Calculated properties

When tetragonal magnesium germanium diphosphide (MgGeP2) (space group P-4m2) (-1.5% strain applied along the [100] axis) is calculated with GGA-PBEsol (remark: doubtful: the gap is so narrow that the bands may be crossed or inverted), the computed smallest direct gap is 0.165 eV. In experiments on unstrained MgGeP2 (sphalerite, F-43m), the band gap is 2.0 eV.

When CsTlHfF6 (space group P312) is calculated with PET-MAD-S 1.6 (machine-learned potential), the elastic constant C44 is 8.32 GPa, the Poisson's ratio (Hill average) is 0.337, the longitudinal speed of sound in a polycrystal is 2.161 km/s, the transverse speed of sound in a polycrystal is 1.071 km/s and the elastic Debye temperature is 125.2 K.

When Ti4IrAu (space group P4/mmm) is calculated with GGA-PBEsol (remark: without LO-TO splitting), the highest zone-center phonon is 338 cm⁻¹.

We ran vdW-DF3-opt2 on monoclinic potassium sodium nitride K2NaN9 (space group C2/m) and found that its electron effective mass is 1.21 electron masses.

When GaAl2PAs2 (space group I-4m2) is calculated with PET-MAD-S 1.6 (machine-learned potential) (remark: without LO-TO splitting), the highest zone-center phonon is 412 cm⁻¹.

When orthorhombic CoPt intermetallic (space group Pmma) is calculated with r2SCAN+rVV10 (remark: not the ground state), the volume is 13.3 Å³ per atom. In the lab, CoPt (P4/mmm) shows a volume of 13.34 Å³/atom (diffraction).

We ran GGA-PBEsol on tetragonal Hf2MnRh intermetallic (space group P4/mmm) (-0.8% strain applied along the [110] axis) and found that its volume is 15.9 Å³ per atom.

When WSnO4 (space group Pnna) (+0.5% biaxial strain in the (001) plane) is calculated with HSE (remark: without LO-TO splitting), the highest zone-center phonon is 1000 cm⁻¹. In the lab, unstrained WSnO4 (Pnna) shows a highest zone-centre phonon of 778 cm⁻¹ (powder, micro-Raman spectroscopy).

We ran DSH on monoclinic nickel platinum silver oxide NiPtAg2O4 (space group P2/m) (remark: doubtful: the k-points may have missed a band edge, or a crossing of bands) and found that its computed band gap is 2.22 eV.

We ran GGA-PBEsol on CuPd (space group P-6m2) (remark: without LO-TO splitting) and found that its highest zone-center phonon is 249 cm⁻¹.

We ran r²SCAN on AgGaSe2 (space group P-4m2) (remark: without LO-TO splitting) and found that its highest zone-center phonon is 266 cm⁻¹. In experiments on AgGaSe2 (I-42d), the highest zone-centre phonon is 252 cm⁻¹ (by infrared spectroscopy).

When orthorhombic perovskite lanthanum yttriate (under biaxial strain of -1.2% in the (001) plane) is calculated with mBEEF, the computed band gap is 4.85 eV.

We ran GGA-PBEsol on orthorhombic strontium bismuth oxide Sr2Bi2O7 (space group Imma) (-1.6% strain applied along the [001] axis) and found that its volume is 15.0 Å³ per atom.

When NaMg2InSe4 (space group I-42m) is calculated with HSE, the lattice constant a is 6.241 Å, the lattice constant c is 11.67 Å, the density is 3.671 g/cm³, the mean distance to the nearest neighbour is 2.619 Å and the mean distance from Se to its 4 nearest neighbours is 2.649 Å.

We ran GGA-PBEsol on trigonal Tl3ClBr2 (space group P-3m1) and found that its elastic constant C33 is 25.59 GPa, its elastic constant C44 is 14.84 GPa, its Poisson's ratio (Hill average) is 0.348, its longitudinal speed of sound in a polycrystal is 2.188 km/s, its transverse speed of sound in a polycrystal is 1.057 km/s and its elastic Debye temperature is 109.1 K.

When monoclinic AgBS2 (space group C2/c) is calculated with ωB97X, the computed band gap is 7.32 eV.